1. Ag2CuSn (space group P21/m), (010) surface, 4.6 Å film: r2SCAN meta-GGA (remark: doubtful) DOS within ~0.2 eV of E_F 0.493 states/eV per atom
2. ordered Hf0.5Zr0.5S1.5Se0.5 (space group #156), neutral S vacancy (site 3 of 6), relative to the pure elements, supercell of 36 atoms: DFT-LDA (remark: doubtful: it includes the strain energy of another functional's geometry) energy of formation 3.90 eV
3. ordered GaP0.5Sb0.5(11-20) (space group #160), t_film = 6.1 Å: DFT-LDA work function φ 5.08 eV
4. Sc2O3 (space group C2/m), (100) surface, 22.6 Å film: GGA-PBEsol mean nearest-neighbor separation 2.029 angstrom, film thickness t from the outermost nuclear positions 21.14 angstrom, min. internuclear distance 1.985 angstrom
5. WB4 (space group Immm), neutral W vacancy, under +1.5% of biaxial strain in the (001) plane, 40-atom cell: GGA-PBE DOS within ~0.4 eV of E_F 0.192 states/eV per atom
6. antifluorite Rb2Se(111) (space group #225), t_film = 9.2 Å: GGA-PBEsol mean nearest-neighbor separation 3.438 angstrom, film thickness t from the outermost nuclear positions 6.867 angstrom, min. internuclear distance 3.432 angstrom
7. BiNaO2(001) (space group #11), t_film = 19.4 Å: GGA-PBE (remark: doubtful: the cells may differ in a second way, such as a distortion that only some of them made, so their differences needn't come from the stated change) mean nearest-neighbor separation 2.225 angstrom, film thickness t from the outermost nuclear positions 15.00 angstrom, min. internuclear distance 2.107 angstrom
8. ordered Ga0.5Al1.5O3 (space group #8), neutral Al vacancy (site 1 of 3), 30 atoms per supercell: LAK net μ_spin per cell 3 μB, maximum spin magnetic moment on a single atom 0.730 μB
9. InI (space group #63), isolated sheet, 1L: PBE0@PBE calculated band gap E_g 3.58 eV
10. Ta3N5 (space group Cmcm), (001) surface, 5.2 Å film: GGA-PBE γ_surf 1.78 J m-2
11. ordered TiSi0.5Ge0.5 (space group #12): PET-MAD-S 1.6 (machine-learned potential) (remark: without LO-TO splitting) highest Γ-point phonon frequency 366 1/cm
12. Sn3SiGe2C6 (space group Cm), (010) surface, 10.2 Å film: GGA-PBE mean nearest-neighbor separation 1.975 angstrom, film thickness t from the outermost nuclear positions 9.042 angstrom, min. internuclear distance 1.859 angstrom
13. ordered Ga0.25Al0.75As0.75Sb0.25(010) (space group #8), t_film = 10.2 Å: MACE-MPA-0+D3(BJ) (machine-learned potential) γ_surf 0.82 J m-2
14. Mo2SBr2 (space group #63), neutral native S interstitial, 30 atoms per supercell: HSE06@PBE calculated largest spacing between adjacent energy levels near the Fermi level 1.834 eV, calculated HOMO-LUMO energy gap ΔE_HL 1.834 eV [measured: undoped Mo2SBr2 (Cmcm): band gap 1.64 eV (292 K, scanning tunnelling spectroscopy)]
15. ZrTiN2 (space group R-3m), O substituting for N (next to 3 Ti and 3 Zr), 1 in 16: DFT-LDA DOS within ~0.4 eV of E_F 0.362 states/eV per atom
16. rock-salt PbTe (space group Fm-3m), Ag substituting for Pb, 1 in 16: GGA-PBE (remark: doubtful) substitution energy E_sub 1.34 eV
17. W3Ta2Ti(100) (space group #10), t_film = 11.2 Å: EAM (force field) γ_surf 2.81 J m-2
18. ordered Si0.5Ge0.25Sn0.25(11-20) (space group #160), H-terminated 4.1 Å slab: GGA-PBEsol calculated band gap E_g 1.94 eV
19. ordered AgAl0.5In0.5Cl4 (space group #2): r2SCAN meta-GGA (remark: doubtful) directionally averaged hole effective mass (harmonic mean) 3.903 m_e
20. β-tin Si, substitutional In impurity, doped with 6.25% indium: GGA-PBEsol (remark: doubtful) DOS within ~0.4 eV of E_F 0.335 states/eV per atom
21. B2 RuSc(110), t_film = 13.6 Å: GGA-PBE DOS within ~0.2 eV of E_F 0.867 states/eV per atom
22. GaAu(001) (space group #62), t_film = 12.6 Å: GGA-PBEsol γ_surf 1.07 J m-2
23. Cr2Cl3Br3 (space group R3), sheet, 2 layers: MS2 (remark: doubtful) IP 6.63 eV
24. Pd, (111) film, about 13 Å thick: GGA-PBEsol DOS within ~0.2 eV of E_F 2.194 states/eV per atom
25. MnNiTe2 (space group P-3m1): GGA-PBE net spin moment 0.81 Bohr magnetons per atom
26. ordered TiPtSi0.5Ge0.5 (space group #115): r2SCAN meta-GGA (remark: doubtful) low-frequency dielectric constant 22.0
27. YNaS2(11-20) (space group #166), t_film = 7.9 Å: rSCAN (remark: doubtful: it includes the strain energy of another functional's geometry) γ_surf 0.91 J m-2
28. ordered Mg0.5Zn0.5O (space group #156): r2SCAN+rVV10 (remark: doubtful: it includes the strain energy of another functional's geometry) formation energy from the elements -2.32 eV atom⁻¹
29. NbTaHfC3(100) (space group #44), t_film = 9.5 Å: GGA-PBEsol γ_surf 3.66 J m-2
30. PbSnGe2Si20 (space group #1): GFN1-xTB (tight binding) volume per atom 23.2 A^3/atom
31. Ni3Pd2(100) (space group #12), t_film = 3.7 Å: GGA-PBE γ_surf 1.81 J m-2
32. Ruddlesden-Popper MnSr2O4, neutral Sr vacancy, relative to the pure elements, supercell of 28 atoms: r2SCAN meta-GGA energy of formation 9.17 eV